{"compound": "2H-Se2W", "system": "+1.2% (0001) biaxial strain", "lab value": "unstrained Se2W (P63/mmc): volume = 20.15 Å³/atom (diffraction)", "method": "DFT (LDA)", "volume [Å³/atom]": 20.0}
{"compound": "Ge2N4Sn", "space_group": "Pm, No. 6", "method": "DFT-PBEsol", "density [g/cm³]": 5.613, "mean distance to the nearest neighbour [Å]": 1.878, "lattice constant a [Å]": 8.171, "lattice constant b [Å]": 3.191, "lattice constant c [Å]": 8.216, "β of the conventional cell [°]": 117.9}
{"compound": "ferroelectric LiTaO3", "space_group": "R3c", "method": "GLLB-SC", "remark": "doubtful", "hole mass (harmonic mean over directions) [m_e]": 2.176}
{"compound": "Ge2N2O", "space_group": "Cmc21", "system": "+1% biaxial strain in the (001) plane, other dimensions held", "method": "DFT-PBE", "electron effective mass [m_e]": 0.31}
{"compound": "rocksalt AsLa", "system": "+1.5% uniaxial strain parallel to [110]", "method": "DFT-r2SCAN", "remark": "without LO-TO splitting", "highest zone-center phonon [cm-1]": 125}
{"compound": "Al2COZr6", "space_group": "C2/m, No. 12", "system": "+1.2% (001) biaxial strain", "method": "DFT-PBEsol", "volume [Å³/atom]": 17.5}
{"compound": "CHf3P3Zr", "space_group": "Amm2, No. 38", "method": "PET-OMAD-S (machine-learned potential)", "bulk modulus [GPa]": 158}
{"compound": "Mo2ScV", "space_group": "P2/m, No. 10", "system": "-1.5% (010) biaxial strain", "method": "DFT-PBEsol", "longest distance from V to its first shell of neighbours [Å]": 3.151, "strain normal to the (010) plane [%]": 1.901}
{"compound": "InGa2N3", "space_group": "Cm", "system": "-3% uniaxial strain along [010], other dimensions held", "method": "DFT-PBEsol", "remark": "doubtful", "hole mass (harmonic mean over directions) [m_e]": 0.253}
{"compound": "ClKO3", "space_group": "R3m, No. 160", "system": "constrained to the KO3Br lattice", "method": "DFT-PBEsol", "hole mass (harmonic mean over directions) [m_e]": 4.411}
{"compound": "SnSSe", "system": "sheet", "method": "DFT-r2SCAN", "remark": "doubtful", "electron affinity [eV]": 5.02}
{"compound": "CdZnSn2Sb4", "space_group": "I-4", "method": "DFT (LDA)", "remark": "doubtful: it includes the strain energy of another functional's geometry", "formation energy [eV/atom]": 0.08}
{"compound": "defect chalcopyrite HgGa2Se4", "space_group": "I-4", "system": "-1% biaxial strain in the (001) plane", "method": "DFT-r2SCAN", "volume [Å³/atom]": 25.9}
{"compound": "Mn6GaAgN2", "space_group": "Fm-3m", "method": "DFT-r2SCAN", "magnetic moment [μB/atom]": 1.82}
{"compound": "face-centered cubic Ru", "lab value": "Ru (P63/mmc): volume = 13.55 Å³/atom (diffraction)", "method": "DFT-PBEsol", "volume [Å³/atom]": 13.3}
{"compound": "B1 NSc", "system": "+0.8% (001) biaxial strain", "lab value": "unstrained NSc (rock-salt, Fm-3m): smallest direct gap = 2.1 eV", "method": "SCAN", "calculated smallest direct gap [eV]": 1.293}
{"compound": "Ru2TiW", "space_group": "P4/mmm, No. 123", "system": "-3% (001) biaxial strain", "method": "PET-OMAD-S (machine-learned potential)", "energy relative to the unstrained cell [meV/atom]": 27.07, "mean in-plane stress, positive in tension [GPa]": -10.10}
{"compound": "AlCs3O3", "space_group": "P2_1/c, No. 14", "system": "+4.5% shear deformation between [100] and [010]", "method": "HSE06@PBE", "calculated smallest direct gap [eV]": 4.123}
{"compound": "O2Zr", "space_group": "P4_2/nmc, No. 137", "lab value": "O2Zr (tetragonal, P42/nmc): smallest direct gap = 5.87 eV (film, nanostructure, 5 nm layers in Al2O3 nanolaminate, Al2O3 absorption subtracted, optical transmission and reflection)", "method": "GW (G0W0@PBEsol)", "calculated smallest direct gap [eV]": 5.738}
{"compound": "Co2Ni4Pd", "space_group": "R-3m, No. 166", "system": "-1.2% (0001) biaxial strain", "method": "DFT-PBE", "calculated band gap [eV]": 0.00}
{"compound": "wurtzite AlN", "space_group": "P63mc", "lab value": "shear modulus = 131 GPa (ceramic, average over several tests, plate impact tests), Young's modulus = 310 GPa (ceramic, 99.8% purity), C11 = 410 GPa, C12 = 149 GPa, C13 = 100 GPa (wurtzite, 300 K), C33 = 395 GPa (hexagonal, single crystal, 298 K)", "method": "PET-OMAD-S+D3(BJ) (machine-learned potential)", "shear modulus (Hill average) [GPa]": 118.8, "Young's modulus (Hill average) [GPa]": 298.1, "elastic constant C11 [GPa]": 383.1, "elastic constant C12 [GPa]": 139.2, "elastic constant C13 [GPa]": 102.2, "elastic constant C33 [GPa]": 370.4}
{"compound": "ZrPbSi2Ge4", "space_group": "Pm", "method": "DFT-r2SCAN", "density of states within about 0.4 eV of the Fermi level [states/eV per atom]": 0.358}
{"compound": "GeSi13", "space_group": "R3", "method": "SCAN", "hole mass (harmonic mean over directions) [m_e]": 0.225}
{"compound": "CaO4Sn3", "system": "free-standing 2D crystal, +2% equibiaxial in-plane strain", "method": "DFT-r2SCAN", "remark": "doubtful", "ionization potential [eV]": 5.32}